compound & symmetry & functional & remark & result & measured \\
\hline
SrO2 & I4/mmm & RPBE & - & lattice parameter a 3.593 Å; c-axis length 7.146 Å & a = 3.56, c = 6.56 Å (C11 type) \\
L12 Cu3Au & Pm-3m & AM05 & - & elastic stiffness coefficient c33 214 GPa; elastic stiffness coefficient c44 83.9 GPa; elastic stiffness coefficient c66 83.9 GPa & C44 = 66.3 GPa (fcc, single crystal, ordered) \\
CuInTe2 & I-42d, No. 122 & r²SCAN+rVV10 & - & enthalpy of formation -0.33 eV/atom & formation enthalpy = -107.1 kJ/mol \\
CaGa2O4 & Pna21, No. 33 & r²SCAN0 & of the electrons alone, at long wavelengths & n 1.73; birefringence magnitude 0.0393 & CaGa2O4 (phase not stated): refractive index = 1.778 (at 589 nm, greatest principal value) \\
CoTa2O6 & P42/mnm & r²SCAN & - & calculated Eg 1.71 eV & band gap = 3.22 eV (trirutile, powder, UV-Vis diffuse reflectance) \\
CaO & - & PET-OMat (a learned potential that was trained on PBE), at its own relaxed structure and not DFT's & - & mean atomic volume 14.2 Å^3/atom & volume = 13.95 Å³/atom (298 K, diffraction) \\
ilmenite NaBiO3 & - & rVV10 & - & mean atomic volume 14.8 Å^3/atom & volume = 14.30 Å³/atom (diffraction) \\
FeSiO3 orthopyroxene & - & revPBE & - & elastic stiffness coefficient c33 228 GPa; elastic stiffness coefficient c44 19.6 GPa; elastic stiffness coefficient c66 24.0 GPa & - \\
Bi2CdS4 & C2/m, No. 12 & r²SCAN & - & energy of cohesion 3.01 eV/atom & - \\
Ca(OH)2 & P-3m1 & rev-vdW-DF2 & without LO-TO splitting & highest phonon wavenumber at q = 0 (without LO–TO splitting) 3632 1/cm & highest zone-centre phonon = 3620 cm⁻¹ (Raman spectroscopy) \\
perovskite SmScO3 & - & revTPSS & 4f levels left out & calculated Eg 4.58 eV & SmScO3 (Pnma): optical gap = 5.55 eV (from extrapolating the direct absorption edge, at an unstated temperature, by spectroscopic ellipsometry, on a film) \\
β-KBiSe2 & - & GGA-PBEsol & - & lattice parameter a 4.237 Å; c-axis length 22.875 Å & a = 4.264, c = 23.029 Å (298 K, synchrotron powder diffraction) \\
CeNiC2 & Amm2, No. 38 & HSE & - & mean atomic volume 13.4 Å^3/atom & - \\
α-BiB3O6 & C2, No. 5 & HSEsol & - & ε∞ 3.18 & electronic permittivity = 2.9 (monoclinic, single crystal, along b, 300 K, polarized IR reflectivity) \\
InPS4 & I-4 & HSE & - & lattice parameter a 5.789 Å; c-axis length 9.104 Å & a = 5.6, c = 9.02 Å (structure determination) \\
perovskite KNiF3 & Pm-3m & r²SCAN+D3 & - & lattice parameter a 3.982 Å & a = 4.012 Å (cubic perovskite, X-ray diffraction) \\
NaNO2 & Imm2, No. 44 & r²SCAN0, Reuss's bound, as under hydrostatic pressure & - & bulk modulus B0 29 GPa & bulk modulus = 21.9 GPa (single crystal, X-ray diffraction in a diamond anvil cell) \\
AlB2-type MnB2 & P6/mmm, No. 191 & r²SCAN+D3 & in its own antiferromagnetic order & net spin moment 0.00 Bohr magnetons per atom & saturation moment per atom = 0.0833 μB (AlB2 type, bulk magnetic measurements) \\
VAu2 & Cmcm & revPBE & - & mean atomic volume 17.2 Å^3/atom & volume = 15.93 Å³/atom (diffraction) \\
Mg4Nb2O9 & P-3c1, No. 165 & PBE+D3 & - & mean atomic volume 10.8 Å^3/atom & volume = 10.79 Å³/atom (diffraction) \\
tremolite Ca2Mg5Si8O22(OH)2 & - & PBE0 & - & calculated Eg 7.60 eV & - \\
BaEr2ZnO5 & Pnma, No. 62 & revPBE+D3 & - & mean atomic volume 13.6 Å^3/atom & volume = 13.70 Å³/atom (diffraction) \\
perovskite KCuF3 & I4/mcm, No. 140 & rev-vdW-DF2 & in its own antiferromagnetic order & net spin moment 0.00 Bohr magnetons per atom & - \\
Cu6Sn5 & C2/c, No. 15 & r²SCAN+D3 & - & elastic stiffness coefficient c33 158 GPa; elastic stiffness coefficient c44 40.3 GPa; elastic stiffness coefficient c66 45.2 GPa & - \\